First-principles data

crystal & symmetry & case & functional & result & experiment \\
\hline
LaCrGe$_{3}$ & P6$_{3}$/mmc & strontium substitutional on lanthanum, Sr doping level: 16.7% & PBEsol & lattice constant a 6.129 Å; c-axis lattice parameter 5.668 Å; average nearest-neighbor distance at the 12-coordinate dopant site 3.142 Å; relative variation of the volume per atom 0.387 % & - \\
ordered Mg$_{0.5}$Cd$_{0.5}$SnO$_{3}$ & R3 & aluminum substitutional on tin (site 1 of 2), 1 in every 8 substituted & r2SCAN & lattice constant a 5.340 Å; c-axis lattice parameter 14.37 Å; average nearest-neighbor distance at the 6-coordinate dopant site 1.953 Å; relative variation of the volume per atom -2.051 % & - \\
Janus PtSSe & P3m1 & I substituting for S, 1 in 9 & PBE+D3(BJ) & lattice constant a 3.692 Å; c-axis lattice parameter 4.967 Å; average nearest-neighbor distance at the 3-coordinate dopant site 2.691 Å; relative variation of the volume per atom 6.183 % & - \\
TiTaAl$_{2}$ & Pmmm & - & PBEsol & lattice constant a 2.816 Å; lattice parameter b 4.073 Å; c-axis lattice parameter 5.606 Å & - \\
α-Al2O3 & R-3c & Ti substituting for Al, 1 in 16 & r2SCAN & lattice constant a 4.786 Å; c-axis lattice parameter 13.06 Å; average nearest-neighbor distance at the 6-coordinate dopant site 2.021 Å; relative variation of the volume per atom 1.802 % & - \\
ordered LuTa$_{0.5}$Nb$_{0.5}$O$_{4}$ & P2 & - & r2SCAN & lattice constant a 5.064 Å; lattice parameter b 5.388 Å; c-axis lattice parameter 5.253 Å & - \\
SnC & P6$_{3}$mc & boron substitutional on carbon (site 2 of 2), B doping level: 6.25% & PBEsol & lattice constant a 3.561 Å; c-axis lattice parameter 11.70 Å; average nearest-neighbor distance at the 4-coordinate dopant site 2.203 Å; relative variation of the volume per atom 0.850 % & - \\
Al$_{6}$Sb$_{4}$AsP & P2 & silicon substitutional on antimony (site 1 of 2), 1 in every 8 substituted & PBE & lattice constant a 5.955 Å; lattice parameter b 5.955 Å; c-axis lattice parameter 9.527 Å; average nearest-neighbor distance at the 4-coordinate dopant site 2.452 Å; relative variation of the volume per atom -2.208 % & - \\
ordered GaTe$_{0.25}$Se$_{0.25}$S$_{0.5}$ & P3m1 & - & PBE+D3(BJ) & lattice constant a 3.776 Å; c-axis lattice parameter 15.83 Å & - \\
ordered Zr$_{0.2}$Ti$_{0.8}$N & I4/mmm & - & LDA & lattice constant a 3.020 Å; c-axis lattice parameter 21.24 Å; ρ$_{calc}$ 6.050 g cm⁻³; avg. NN distance r$_{NN}$ 2.067 Å; minimum interatomic distance 2.039 Å & - \\
Pt$_{3}$SSe$_{3}$Te$_{2}$ & P3m1 & bismuth substitutional on selenium (site 3 of 3), 1 in every 12 substituted & PBE+D3(BJ) & lattice constant a 3.860 Å; c-axis lattice parameter 14.72 Å; average nearest-neighbor distance at the 3-coordinate dopant site 2.736 Å; relative variation of the volume per atom 1.615 % & - \\
tetragonal FeTe & P4/nmm & - & PBE+D3(BJ) & lattice constant a 3.603 Å; c-axis lattice parameter 6.279 Å; ρ$_{calc}$ 7.475 g cm⁻³; avg. NN distance r$_{NN}$ 2.558 Å; average spacing between adjacent layers 6.279 Å & a = 3.827, c = 6.293 Å (295 K, powder X-ray diffraction), density = 6.8 g/cm³ \\
ZrOsP & P$\bar{6}$2m & - & r2SCAN & lattice constant a 6.431 Å; c-axis lattice parameter 3.860 Å & a = 6.46, c = 3.842 Å (ordered Fe2P type) \\
Zr$_{3}$WMo$_{2}$N$_{6}$ & R3 & hafnium substitutional on zirconium (site 2 of 3), Hf doping level: 16.7% & PBEsol & lattice constant a 5.095 Å; c-axis lattice parameter 17.37 Å; average nearest-neighbor distance at the 6-coordinate dopant site 2.253 Å; relative variation of the volume per atom -0.247 % & - \\
ε-Au$_{3}$In & - & cadmium substitutional on indium, Cd doping level: 12.5% & r2SCAN & lattice constant a 4.773 Å; lattice parameter b 5.932 Å; c-axis lattice parameter 5.192 Å; average nearest-neighbor distance at the 12-coordinate dopant site 2.957 Å; relative variation of the volume per atom -0.308 % & - \\
ThNiIn & P$\bar{6}$2m & - & r2SCAN & lattice constant a 7.321 Å; c-axis lattice parameter 4.154 Å & a = 7.367 Å (Fe2P type, along a) \\